{"formula": "AlSb", "sg": "F-43m", "case": "(110) surface", "experiment": "ionisation energy = 5.22 eV ((110) face)", "xc": "r²SCAN", "valence band maximum below the vacuum level [eV]": 5.08}
{"formula": "orthorhombic TiGeTe4(010) slab", "sg": "Cmc21", "xc": "r2SCAN+rVV10", "valence band maximum below the vacuum level [eV]": 4.76}
{"formula": "polar Dion–Jacobson phase Nb2NdCsO7(100) slab", "xc": "GGA-PBEsol", "remark": "4f levels left out", "valence band maximum below the vacuum level [eV]": 4.39}
{"formula": "Ruddlesden–Popper SnCs2I2Cl2(001) slab", "sg": "I4/mmm", "xc": "r2SCAN+rVV10", "valence band maximum below the vacuum level [eV]": 4.59}
{"formula": "monoclinic ordered Cs0.5Rb0.5CO2(010) slab", "sg": "P21/c", "xc": "r2SCAN+rVV10", "valence band maximum below the vacuum level [eV]": 4.41}
{"formula": "tetragonal ordered Mg0.25Zn0.75Se(102) slab", "sg": "I-42m", "xc": "r²SCAN", "valence band maximum below the vacuum level [eV]": 6.11}
{"formula": "rhombohedral SnCaN2(10-14) slab", "sg": "R-3m", "xc": "r²SCAN", "valence band maximum below the vacuum level [eV]": 4.02}
{"formula": "monoclinic AgCO2(10-2) slab", "sg": "P21/c", "xc": "r²SCAN", "valence band maximum below the vacuum level [eV]": 5.82}
{"formula": "tetragonal TiLi2N2(112) slab", "sg": "I41/acd", "xc": "r²SCAN", "valence band maximum below the vacuum level [eV]": 3.48}
{"formula": "monoclinic YCa2NaTe4(111) slab", "sg": "P2/m", "xc": "r2SCAN+rVV10", "valence band maximum below the vacuum level [eV]": 4.97}
{"formula": "MgTiV2O8", "sg": "C2/m", "case": "(11-2) surface", "xc": "r²SCAN", "valence band maximum below the vacuum level [eV]": 7.69}
{"formula": "orthorhombic AlLiCs2As2(010) slab", "sg": "Ibam", "xc": "r2SCAN+rVV10", "valence band maximum below the vacuum level [eV]": 1.44}
{"formula": "triclinic YB3O6(001) slab", "sg": "P-1", "xc": "r2SCAN+rVV10", "valence band maximum below the vacuum level [eV]": 7.66}
{"formula": "monoclinic Al4Mg2B2O11(001) slab", "sg": "C2/c", "xc": "r²SCAN", "valence band maximum below the vacuum level [eV]": 5.47}
{"formula": "orthorhombic FeNaO2(100) slab", "sg": "Pmmn", "xc": "r2SCAN+U+rVV10", "valence band maximum below the vacuum level [eV]": 4.40}
{"formula": "triclinic Na2Sr4O10(001) slab", "sg": "P-1", "xc": "r²SCAN", "valence band maximum below the vacuum level [eV]": 3.06}
{"formula": "α-SnS", "sg": "Pnma", "case": "(100) surface", "experiment": "ionisation energy = 4.87 eV (orthorhombic (GeS-type, Pnma), (100) face, XPS secondary cut-off)", "xc": "r2SCAN+rVV10", "valence band maximum below the vacuum level [eV]": 4.60}
{"formula": "tetragonal Sc2VO8P(100) slab", "sg": "I-4m2", "xc": "r²SCAN", "valence band maximum below the vacuum level [eV]": 7.79}
{"formula": "hematite (Fe2O3)", "case": "(01-12)-oriented surface", "experiment": "Fe2O3 (hematite (alpha, corundum type), R-3c): ionisation energy = 6.6 eV (film, photoelectron spectroscopy)", "xc": "r2SCAN+U+rVV10", "valence band maximum below the vacuum level [eV]": 6.10}
{"formula": "alpha-InCl(110) slab", "xc": "r2SCAN+rVV10", "valence band maximum below the vacuum level [eV]": 5.21}
{"formula": "hexagonal GeNb2MoS6(0001) slab", "sg": "P63/mcm", "xc": "r2SCAN+rVV10", "valence band maximum below the vacuum level [eV]": 4.42}
{"formula": "orthorhombic PbCsBr3(001) slab", "sg": "Pnma", "experiment": "PbCsBr3 (orthorhombic perovskite, Pnma): ionisation energy = 5.61 eV (film, UPS)", "xc": "r2SCAN+rVV10", "valence band maximum below the vacuum level [eV]": 5.99}
{"formula": "monoclinic BiAsO4(100) slab", "sg": "P21/m", "xc": "r2SCAN+D4", "valence band maximum below the vacuum level [eV]": 6.43}
{"formula": "Sr2ZrSiO6", "sg": "Fm-3m", "case": "(311) surface", "xc": "r²SCAN", "valence band maximum below the vacuum level [eV]": 5.40}